Computed values

PBEsol predicts that Pd4Ru4SbAs3 (P-43m, no. 215) has a heat of formation of -0.14 eV per atom.

v2-sregTM gives ordered Fe3Al0.5Ga0.5 (Amm2, no. 38) a net magnetization of 1.66 μB per atom.

optPBE-vdW predicts that MnSc2Mg2S6 (C2/m, no. 12) (remark: doubtful: it includes the strain energy of another functional's geometry) has a heat of formation of -1.67 eV per atom.

PBEsol predicts that ZnPt2RhO6 (Cmmm, no. 65) (remark: doubtful: the k-mesh, or the interpolation on it, may be too coarse) has a maximum atom-resolved spin moment of 0.275 μB.

HSE06 gives a sodium dopant on a zirconium site in ordered Hf0.5Zr0.5B2 (P6/mmm, no. 191) (1-in-4 replacement) a density of states N(E) averaged over approximately E_F ± 0.4 eV of 0.118 states/eV per atom.

r²SCAN+SOC gives Sn6CuAu3Pd2 (C2/m, no. 12) (remark: doubtful: it includes the strain energy of another functional's geometry) a heat of formation of -0.25 eV per atom.

PBEsol predicts that lithium orthoniobate (Pmn21, no. 31) has an atomic volume of 11.1 Å³ per atom. In experiments on Li3NbO4 (C2/m), the volume is 9.48 Å³/atom (300 K, diffraction).

HSE06 gives the (10-10) face of AlIn2N3 (P-3m1, no. 164) (5.4 Å thick layer) a calculated bandgap energy of 0.00 eV.

optB88-vdW predicts that Mg2LaPd2 (I4/mmm) has a density of states N(E) averaged over approximately E_F ± 0.2 eV of 0.463 states/eV per atom.

r2SCAN gives a molybdenum dopant on a rhodium site in L12 Rh3Ta (1-in-24 replacement) a density of states N(E) averaged over approximately E_F ± 0.4 eV of 0.584 states/eV per atom.

rVV10 predicts that Sn2ZrF8 (C2/m) has a lowest zone-center optical phonon frequency (negative if imaginary) of 61.76 cm^-1.

HSE12s predicts that PdCs2TeO6 (P-3m1, no. 164) has a calculated smallest valence-to-conduction band gap at the same k-point of 4.334 eV.

PBEsol predicts that the (0 0 1) face of Ni8Sb (I4/mmm, no. 139) (5.4 Å thick layer) (remark: doubtful) has a density of states N(E) averaged over approximately E_F ± 0.2 eV of 1.584 states/eV per atom and a spin polarization ratio near the Fermi energy of -59.55 %.

HSE06 gives the (1 0 0) face of Ni2YbGe2 (I4/mmm, no. 139) (8.0 Å thick layer) a work function Φ of 4.15 eV.

HSE06 predicts that Ga5ZnAg6 (C2/m, no. 12) has a density of states N(E) averaged over approximately E_F ± 0.4 eV of 0.272 states/eV per atom.

HISS gives the (0001) face of Pt2Te (P63/mmc, no. 194) (17.4 Å thick layer) a calculated bandgap energy of 0.00 eV.